{"formula": "MgZnAl", "sg": "F-43m", "xc": "HSE06 hybrid DFT", "K_0 [GPa]": 56}
{"formula": "InCu2N", "sg": "R-3m", "xc": "r2SCAN+SOC", "average volume per atom [Å3/atom]": 13.5}
{"formula": "Zn3Sr2BaO6", "sg": "C2", "xc": "r2SCAN+SOC", "average volume per atom [Å3/atom]": 15.7}
{"formula": "InNi2Zn", "sg": "Pmm2", "case": "on the lattice of ZnPt2In", "xc": "HSE06 hybrid DFT", "lowest q = 0 optical phonon frequency ν_opt (minus sign if imaginary) [cm^-1]": 40.32}
{"formula": "NbHfSiN", "sg": "R3m", "xc": "DFT (PBEsol)", "volumetric mass density [g/cm³]": 9.163, "⟨d_NN⟩ [Å]": 2.311, "unit-cell edge length a [Å]": 3.230, "unit-cell parameter c [Å]": 18.87, "avg. NN distance at the Si site (6 neighbors) [Å]": 2.727}
{"formula": "WPtCaO6", "sg": "P312", "xc": "PET-OMat-S (machine-learned potential)", "K_0 [GPa]": 97}
{"formula": "Zn2Cu2Ca3P4", "sg": "P-3m1", "case": "-1.5% uniaxial strain along [0001]", "xc": "r2SCAN+rVV10", "average volume per atom [Å3/atom]": 18.2, "measured": "unstrained Zn2Cu2Ca3P4 (P-3m1): volume = 18.71 Å³/atom (diffraction)"}
{"formula": "PtSr3O4", "sg": "I4/mmm", "case": "on the lattice of Ba3PtO4", "xc": "DFT (PBEsol)", "remark": "without LO-TO splitting", "highest optical phonon frequency at Γ [cm^-1]": 573}
{"formula": "TiScMg", "sg": "P3m1", "case": "on the lattice of MgScZr", "xc": "HSE12", "density of states within about 0.2 eV of the Fermi energy [states/eV per atom]": 0.631, "⟨v_F⟩ [10⁵ m/s]": 2.827}
{"formula": "Zn2Ag4CaSr5", "sg": "C2/m", "case": "at 8 GPa", "xc": "HSE06 hybrid DFT", "average volume per atom [Å3/atom]": 24.7}
{"formula": "BiYCsH", "sg": "P3m1", "xc": "DFT-LDA", "remark": "doubtful", "electron effective mass m* [m0]": 3.05}
{"formula": "Cl3F", "sg": "Cmc21", "case": "at 8 GPa", "xc": "PBEsol+D3", "average volume per atom [Å3/atom]": 16.6}
{"formula": "SnZnCuIr", "sg": "I-4m2", "xc": "DFT-LDA", "average volume per atom [Å3/atom]": 14.3}
{"formula": "ZnMgO2", "sg": "P-6m2", "case": "at 3 GPa", "xc": "rigid-ion Morse (force field)", "average volume per atom [Å3/atom]": 10.8}
{"formula": "Ag3CdPt6", "sg": "Pm", "case": "+2.25% biaxial strain in the (010) plane, other dimensions held", "xc": "WC", "density of states within about 0.2 eV of the Fermi energy [states/eV per atom]": 0.675}
{"formula": "ZrBi2SrO6", "sg": "R3", "case": "at 4 GPa", "xc": "r2SCAN+D3(BJ)", "remark": "without LO-TO splitting", "highest optical phonon frequency at Γ [cm^-1]": 640}
{"formula": "Cd4MgS2Te3", "sg": "R3m", "xc": "DFT-LDA", "average volume per atom [Å3/atom]": 29.5}
{"formula": "Ca2AuAg", "sg": "P4/mmm", "xc": "PET-OMAD-S (machine-learned potential)", "average volume per atom [Å3/atom]": 23.3}
{"formula": "Ru3Mo5", "sg": "Cmmm", "xc": "DFT (PBEsol)", "formation enthalpy [eV atom⁻¹]": 0.17}
{"formula": "Ag2Cd2Ca", "sg": "I4/mmm", "case": "on the lattice of CaAu2Ag2", "xc": "DFT (PBEsol)", "c-axis resistivity–mean free path product [10⁻¹⁶ Ω m²]": 10.08}
{"formula": "B2Al4P5As", "sg": "P3m1", "xc": "DFT (PBEsol)", "remark": "doubtful", "average high-frequency dielectric constant": 9.633, "static refractive index n(0) averaged over directions": 3.104}
{"formula": "SnO", "sg": "Pmn21", "case": "+1.2% shear strain between [100] and [001]", "xc": "r2SCAN+rVV10", "⟨d_NN⟩ [Å]": 2.118, "minimum distance from O to its nearest neighbors [Å]": 2.118, "maximum distance from O to its first-shell neighbors [Å]": 2.129}
{"formula": "V4N", "sg": "Cmmm", "xc": "DFT (PBEsol)", "remark": "doubtful: it relaxed to a cell whose proportions differ from the given one's by over 8%; without LO-TO splitting", "highest optical phonon frequency at Γ [cm^-1]": 751}
{"formula": "Rb2Au6SiGe", "sg": "R3m", "xc": "DFT (PBEsol)", "average volume per atom [Å3/atom]": 23.3}
{"formula": "In3Rh2", "sg": "P-3m1", "case": "-2.4% uniaxial strain along [0001]", "xc": "DFT-LDA", "average volume per atom [Å3/atom]": 18.2}
{"formula": "Mg2CdZnSe4", "sg": "Pmm2", "xc": "DFT-LDA", "average volume per atom [Å3/atom]": 25.3}
{"formula": "MnNb3", "sg": "Cmmm", "xc": "r2SCAN meta-GGA", "average volume per atom [Å3/atom]": 16.2}
{"formula": "Pt3Mo2Mg", "sg": "P4/mmm", "xc": "DFT (PBEsol)", "remark": "without LO-TO splitting", "highest optical phonon frequency at Γ [cm^-1]": 289}
{"formula": "Ag2TeI4", "sg": "I4/m", "case": "+0.8% biaxial strain in the (100) plane", "xc": "DFT (PBEsol)", "average volume per atom [Å3/atom]": 35.0}
{"formula": "Gd3ScO", "sg": "Pm-3m", "xc": "PBEsol+SOC", "remark": "not the ground state", "density of states within about 0.2 eV of the Fermi energy [states/eV per atom]": 1.058, "highest spin moment of any atom [μB]": 6.817, "largest magnitude of the atomic orbital moment μ_L [μB]": 0.056}
{"formula": "ZnAuPtTi", "sg": "I-4m2", "xc": "PBEsol+DMFT", "computed bandgap energy [eV]": 0.00}
{"formula": "BSe", "sg": "R-3m", "case": "-2% biaxial strain in the (0001) plane", "xc": "r2SCAN+rVV10", "average volume per atom [Å3/atom]": 15.7}